Computed values

According to BEEF-vdW, PtNiTe10 in C2/m (ε_biax = +2% in the (001) plane) has a density of states within about 0.4 eV of the Fermi level of 0.449 states/eV per atom.
At the LAK level, L10 PdFe in P4/mmm (remark: not the ground state) shows a density of states within about 0.4 eV of the Fermi level of 0.871 states/eV per atom and a largest spin moment on one atom of 3.472 μB. Experimentally, PdFe (P4/mmm) has an ordered moment of 3.01 μB (for Fe, extrapolated from room temperature to 0 K, by neutron diffraction).
According to DFT-PBEsol, Ti2MnCdC in P4/mmm has a density of states within about 0.4 eV of the Fermi level of 0.776 states/eV per atom, a shear modulus (Hill average) of 92.24 GPa, a Young's modulus (Hill average) of 236.8 GPa, an elastic constant C11 of 352.1 GPa, an elastic constant C12 of 50.60 GPa and an elastic constant C13 of 113.7 GPa.
According to DFT-PBEsol, Ni9In2GaN3 in P-3m1 has a density of states within about 0.4 eV of the Fermi level of 0.469 states/eV per atom.
According to HSEsol, CoTa15 in Cmmm has a density of states within about 0.4 eV of the Fermi level of 0.888 states/eV per atom.
According to DFT (r2SCAN), CuCo7Ta3W in P3m1 has a density of states within about 0.4 eV of the Fermi level of 0.999 states/eV per atom, a spin polarisation near the Fermi level of -12.79 % and a largest spin moment on one atom of 1.507 μB.
At the DFT (LDA) level, ordered Ta0.5Nb0.5O2 in Pmn2_1 (under 20 GPa) shows a density of states within about 0.4 eV of the Fermi level of 0.366 states/eV per atom.
According to DFT-PBEsol, Sc4CSeS2 in Cmmm has a density of states within about 0.4 eV of the Fermi level of 0.320 states/eV per atom.
According to rev-vdW-DF2, Sn3ZrS7Te in P3m1 has a density of states within about 0.4 eV of the Fermi level of 0.217 states/eV per atom.
According to r2SCAN+rVV10, Cr2OTeCl2 in Pmmn (under 1 GPa) has a density of states within about 0.4 eV of the Fermi level of 0.386 states/eV per atom, a spin polarisation near the Fermi level of 89.00 % and a largest spin moment on one atom of 3.172 μB.
At the rSCAN level, In4NP2Sb in P3m1 (P3m1 order with 40% unlike pairs) shows a density of states within about 0.4 eV of the Fermi level of 0.102 states/eV per atom.
According to DFT (r2SCAN), SrPtSbAs in Pm has a density of states within about 0.4 eV of the Fermi level of 0.329 states/eV per atom.
According to SCAN, Nb3TiSi2Sn2 in P-6m2 has a density of states within about 0.4 eV of the Fermi level of 0.504 states/eV per atom.
According to DFT-PBEsol, InTi4As3 in P6_3/mmc (ε_biax = +2% in the (11-20) plane) has a density of states within about 0.4 eV of the Fermi level of 0.629 states/eV per atom, an energy relative to the unstrained cell of 7.205 meV/atom and a mean in-plane stress, positive in tension of 3.344 GPa.
According to hybrid DFT (HSE06), PdRh3Ni4As2P2 in Fmm2 has a density of states within about 0.4 eV of the Fermi level of 0.241 states/eV per atom.
At the PBEsol+SOC level, ZrUCsTe5 in Pmma (applied [001]–[010] shear of +0.75%) shows a density of states within about 0.4 eV of the Fermi level of 0.832 states/eV per atom, a largest spin moment on one atom of 1.439 μB and a largest orbital moment on one atom, in size of 2.140 μB.
At the DFT-PBEsol level, V2CaSe4 in Pnma (remark: doubtful: the average over energy may be far from the value at the Fermi level itself, and can even change the other way) shows a density of states within about 0.4 eV of the Fermi level of 0.672 states/eV per atom.
At the rev-vdW-DF2 level, Hf4ZrSe8Te2 in P3m1 shows a density of states within about 0.4 eV of the Fermi level of 0.212 states/eV per atom.
At the DFT (LDA) level, RuMnNb4 in Pmma shows a density of states within about 0.4 eV of the Fermi level of 0.799 states/eV per atom.
According to DFT (r2SCAN), Cu21RhIr2 in P2/m has a density of states within about 0.4 eV of the Fermi level of 0.474 states/eV per atom.
At the DFT-PBEsol level, Zn6NiMn in I4/mmm (under 3 GPa) shows a density of states within about 0.4 eV of the Fermi level of 0.387 states/eV per atom and a largest spin moment on one atom of 2.434 μB.
At the DFT-PBEsol level, NiMnPd6S8 in P2/m (+1% strain applied along the [100] axis) shows a density of states within about 0.4 eV of the Fermi level of 0.296 states/eV per atom, a spin polarisation near the Fermi level of -32.99 %, a largest spin moment on one atom of 3.526 μB, an energy relative to the unstrained cell of 0.415 meV/atom and a uniaxial stress, positive in tension of 0.824 GPa.
According to r2SCAN+D3(BJ), ReWZr2S8 in Pmm2 has a density of states within about 0.4 eV of the Fermi level of 0.358 states/eV per atom.
At the hybrid DFT (HSE06) level, NbMoCu2Al4 in C2 shows a density of states within about 0.4 eV of the Fermi level of 0.432 states/eV per atom.
At the BEEF-vdW level, Ru2MnMg in R-3m shows a density of states within about 0.4 eV of the Fermi level of 1.074 states/eV per atom and a largest spin moment on one atom of 2.447 μB.
At the DFT-PBEsol level, Ta2TiGe3C6 in P3m1 shows a density of states within about 0.4 eV of the Fermi level of 0.301 states/eV per atom.
According to r2SCAN+D4, In4SiS3 in Cmmm has a density of states within about 0.4 eV of the Fermi level of 0.278 states/eV per atom and an energy relative to the I4/mmm order of 33.87 meV/atom.
At the DFT (r2SCAN) level, AuAg3Ti3 in Cmmm shows a density of states within about 0.4 eV of the Fermi level of 0.502 states/eV per atom, a spin polarisation near the Fermi level of 6.94 % and a largest spin moment on one atom of 0.680 μB.
At the hybrid DFT (HSE06) level, Al3Ga3N4As2 in P3m1 (at the lattice parameters of Ga3Al3N4P2) shows a density of states within about 0.4 eV of the Fermi level of 0.072 states/eV per atom.
At the DFT (r2SCAN) level, AlInBi4Se8 in P2/m shows a density of states within about 0.4 eV of the Fermi level of 0.356 states/eV per atom.
At the WC level, MoP2 in Pa-3 (remark: doubtful: the run may have ended in a false, metastable or unconverged electronic or spin state) shows a density of states within about 0.4 eV of the Fermi level of 1.583 states/eV per atom and a largest spin moment on one atom of 0.000 μB.
According to TM, Hg8S3Se4Te in P4/mmm (remark: doubtful) has a density of states within about 0.4 eV of the Fermi level of 0.389 states/eV per atom.